compound	symmetry	case	observed	method	remark	atomic volume [A^3/atom]
NaMgSb	P4/nmm	-	volume = 27.57 Å³/atom (diffraction)	PET-OMat-S (machine-learned potential)	-	28.0
MnB2	P6/mmm	-	volume = 7.92 Å³/atom (diffraction)	PET-OMat-S (machine-learned potential)	-	7.5
TiSi2O6	C2	+1.5% biaxial strain in the (001) plane	-	rigid-ion Morse (force field)	-	14.8
ZrSi3O8	C2/m	-	-	DFT (PBE)	-	9.2
Ge7Si	Pmm2	+3% biaxial strain in the (100) plane	-	DFT (PBEsol)	-	23.6
cubic perovskite NaGeI3	-	-	-	DFT (PBEsol)	-	38.1
InGaNAs	P3m1	-	-	DFT (PBE)	-	19.7
wurtzite MgO	P63mc	+1% biaxial strain in the (11-20) plane	unstrained MgO (Fm-3m): volume = 9.28 Å³/atom (77 K, diffraction)	DFT (r2SCAN)	-	11.8
SiBr4	P-43m	-	SiBr4 (P21/c): volume = 33.91 Å³/atom (147 K, diffraction)	r2SCAN+D3(BJ)	doubtful	35.4
MgCdZn2Te4	Pm	-	-	DFT (PBEsol)	-	30.8
YSc2InN4	I4/mmm	-	-	PET-MAD-S 1.6 (machine-learned potential)	-	12.6
IrAg2CuAl2	P-4m2	-	-	DFT (PBEsol)	-	17.5
TiVO4	Cmmm	-0.8% biaxial strain in the (100) plane	-	MACE-MPA-0 (machine-learned potential)	-	10.5
SrAuMnAs2	I-4m2	-	-	DFT (PBEsol)	-	20.9
inverse perovskite Sc3AlN	-	-	-	DFT (PBEsol)	-	16.8
niobium dioxide (NbO2)	I4_1/amd	-0.5% biaxial strain in the (001) plane	unstrained NbO2 (I41/a): volume = 11.71 Å³/atom (diffraction)	PBE+D3(BJ)-ATM	-	11.7
magnesium germanium nitride (MgGeN2)	P3m1	+1.6% biaxial strain in the (0001) plane	-	PET-MAD-S 1.6 (machine-learned potential)	-	12.3
Ba3ZrTi2O9	Pmm2	-	-	DFT (PBE)	-	14.0
titanium dioxide(B)	-	-1.5% uniaxial strain along [010]	unstrained TiO2 (P42/mnm): volume = 10.41 Å³/atom (diffraction)	PET-MAD-S 1.6 (machine-learned potential)	-	11.8
magnesium telluride (MgTe)	P6_3mc	-	-	PET-OMat-S (machine-learned potential)	-	34.5
tungsten disulfide (WS2)	P6_3/mmc	+2% uniaxial strain along [11-20]	unstrained WS2 (P63/mmc): volume = 17.68 Å³/atom (diffraction)	r2SCAN+D3(BJ)	-	18.2
beta-lead(II) oxide	Pbcm	started as Pca21	volume = 19.22 Å³/atom (diffraction)	rev-vdW-DF2	-	19.6
Ti3ZrO8	Cmmm	-	-	DFT (PBEsol)	-	9.6
RuCo3Si4	R3	-2% biaxial strain in the (0001) plane	-	MACE-MPA-0 (machine-learned potential)	-	11.2